Formula; Symmetry; Case; Method; Remark; Result; experiment
TaNbO₅; P2/m; -; GGA-PBE; -; "unit-cell edge length a 5.756 Å; b 3.601 Å; unit-cell edge length c 12.06 Å; lattice parameter β (conventional cell) 90.03 degrees"; -
CoNi3Si4; Pm; Al substituting for Co, under +2% of biaxial strain in the (100) plane (on the ordered crystal's own axes), 1 in 4; GGA-PBEsol; -; density of states N(E) averaged over approximately E_F ± 0.4 eV 0.326 states/eV per atom; -
Na₄Li₂MnBrCl₇; Pmm2; distant pair; r²SCAN; doubtful: it includes the strain energy of another functional's geometry; pair interaction energy (negative = attractive) 0.013 eV; -
BiSb₃SSe₅; Cm; -; PBE+D3(BJ); -; "mass density 6.321 g/cc; average nearest-neighbor distance ⟨d_NN⟩ 2.658 Å; unit-cell edge length a 14.43 Å; b 3.955 Å; unit-cell edge length c 9.247 Å; lattice parameter β (conventional cell) 94.67 degrees"; -
Sn3SeTe2; P-3m1; (10-10) surface, 11.3 Å film; GGA-PBE; -; electron affinity 4.0 eV; -
BiSb₇Te₁₂; R3m; -; PBE+D3(BJ); -; volume 32 A^3/atom; -
BeCdZn2S4; P3m1; -; AM05+U; -; "calculated largest energy gap near the Fermi level 1.976 eV; calculated E_LUMO − E_HOMO 1.976 eV"; -
InGa₃O₆; R3; Ge_Ga (site 3 of 3), substituted fraction x = 1/12; GGA-PBEsol; -; ΔE_sub 1.9 eV; -
HgZnS2; P3m1; (11-20) surface, 7.9 Å film; GGA-PBEsol; -; IP 5.9 eV; -
(11-20) LiAlPI surface; R3m; 6.3 Å thick layer; DFT-LDA; doubtful: the cells may differ in a second way, such as a distortion that only some of them made, so their differences needn't come from the stated change; γ_surf -0.1 J/m2; -
L10 FeNi; P4/mmm; -; GGA-PBEsol; -; volume 11 A^3/atom; volume 11.49 Å³/atom (diffraction)
NbMo2; P-3m1; (10-10) surface, 3.9 Å film; WC; -; electron work function 4.3 eV; -
(010) Nb₂AsP surface; Imm2; 5.1 Å thick layer; GGA-PBE; doubtful: it includes the strain energy of another functional's geometry; γ_surf 2.5 J/m2; -
SnGeBi₄Te₈; C2/m; -; GLLB-SC; -; orientationally averaged effective hole mass (harmonic average) 0.108 mₑ; -
Janus PtSSe; P3m1; neutral Vac_Pt, supercell size: 27 atoms; r²SCAN; doubtful; density of states N(E) averaged over approximately E_F ± 0.4 eV 0.227 states/eV per atom; -
m-gallium(II) telluride; -; two-dimensional structure, 1L nanosheet; PBE0@PBE; -; electron affinity 2.9 eV; -
K₂Au₂GeSe₄; -; (010) thin film, around 10 Å in thickness, indices relative to the ordered structure's axes, outermost Se exchanged for S; r²SCAN; -; IP 5.3 eV; -
zinc metavanadate; C2; neutral Va_O (site 3 of 3), supercell size: 36 atoms; GGA-PBE; -; net spin magnetisation per cell 2 μ_B; -
(110) ScGaAl₂P₄ surface; P4/mmm; 7.7 Å thick layer; WC; doubtful: it includes the strain energy of another functional's geometry; γ_surf 0.7 J/m2; -
(110) AgCuNiSn surface; F-43m; 4.4 Å thick layer; GGA-PBE; -; density of states N(E) averaged over approximately E_F ± 0.2 eV 0.623 states/eV per atom; -
alpha-aluminium oxide; -; -; GGA-PBE; -; volume 9 A^3/atom; volume 8.50 Å³/atom (diffraction)
rock salt hafnium mononitride; -; neutral Nᵢ, Hf-rich environment, 32 atoms per supercell; GGA-PBE; -; formation energy E_f 6.4 eV; -
Al₃InGaP₃As₂; Pm; -; MACE-MPA-0 (machine-learned potential); -; "Hill shear modulus 37.26 GPa; Hill Young's modulus E_H 97.12 GPa; highest zone-center phonon frequency of the computed cell 428.6 cm⁻¹; ΔH_mix relative to In₄GaP₃As₂ (R3m) and Al₄GaP₃As₂ (R3m) 10.57 meV/atom; Poisson's ratio (Voigt–Reuss–Hill average) 0.303; empirically predicted hardness H_V 5.627 GPa"; -
TiPtSiGe; Pmn2₁; -; GGA-PBE; -; "unit-cell edge length a 3.620 Å; b 5.595 Å; unit-cell edge length c 6.377 Å; mass density 8.836 g/cc; average nearest-neighbor distance ⟨d_NN⟩ 2.567 Å; shortest interatomic distance 2.554 Å"; -